{"compound": "SrV2O6", "space_group": "#12", "method": "DFT (PBEsol)", "remark": "without LO-TO splitting", "maximum zone-center phonon frequency (no LO-TO splitting) [cm-1]": 994}
{"compound": "ordered Sr0.5Ca0.5N2", "space_group": "#5", "system": "+2% [010] uniaxial strain, lateral dimensions fixed", "method": "hybrid DFT (HSE06)", "remark": "without LO-TO splitting", "maximum zone-center phonon frequency (no LO-TO splitting) [cm-1]": 1659}
{"compound": "V3Cr2W7", "space_group": "#71", "system": "+3.6% (100) biaxial strain, out-of-plane dimension fixed", "method": "DFT (r2SCAN)", "remark": "without LO-TO splitting", "maximum zone-center phonon frequency (no LO-TO splitting) [cm-1]": 287}
{"compound": "ordered ZnS0.2Te0.8", "space_group": "#160", "system": "shear strain of +1.12% between the [11-20] and [0001] directions", "method": "PET-MAD-S 1.6 (machine-learned potential)", "remark": "without LO-TO splitting", "maximum zone-center phonon frequency (no LO-TO splitting) [cm-1]": 305}
{"compound": "Al5C3N", "space_group": "#186", "system": "+2% (0001) biaxial strain, out-of-plane dimension fixed", "observed": "unstrained Al5C3N (P63mc): highest zone-centre phonon 855 cm⁻¹ (powder, Raman backscattering)", "method": "DFT (PBEsol)", "remark": "without LO-TO splitting", "maximum zone-center phonon frequency (no LO-TO splitting) [cm-1]": 851}
{"compound": "MgIr3", "space_group": "#44", "system": "-2.25% (001) biaxial strain, out-of-plane dimension fixed", "method": "DFT (PBEsol)", "remark": "without LO-TO splitting", "maximum zone-center phonon frequency (no LO-TO splitting) [cm-1]": 384}
{"compound": "Pt3Al", "space_group": "#221", "system": "under biaxial strain of -3.6% in the (001) plane", "method": "DFT (PBEsol)", "remark": "without LO-TO splitting", "maximum zone-center phonon frequency (no LO-TO splitting) [cm-1]": 256}
{"compound": "NaAg3TiSe4", "space_group": "#215", "method": "DFT (r2SCAN)", "remark": "without LO-TO splitting", "maximum zone-center phonon frequency (no LO-TO splitting) [cm-1]": 304}
{"compound": "B2 PdAl", "space_group": "#221", "system": "under biaxial strain of -1.2% in the (001) plane", "method": "SG4", "remark": "doubtful: the k-mesh, or the interpolation on it, may be too coarse; without LO-TO splitting", "maximum zone-center phonon frequency (no LO-TO splitting) [cm-1]": 249}
{"compound": "ZrTaRu2", "space_group": "#123", "method": "DFT (PBEsol)", "remark": "without LO-TO splitting", "maximum zone-center phonon frequency (no LO-TO splitting) [cm-1]": 207}
{"compound": "N2S3O2", "space_group": "#15", "system": "P = 2 GPa", "method": "HSE06+D3(BJ)", "remark": "without LO-TO splitting", "maximum zone-center phonon frequency (no LO-TO splitting) [cm-1]": 1269}
{"compound": "MgZrPdCu", "space_group": "#216", "method": "DFT (PBEsol)", "remark": "without LO-TO splitting", "maximum zone-center phonon frequency (no LO-TO splitting) [cm-1]": 269}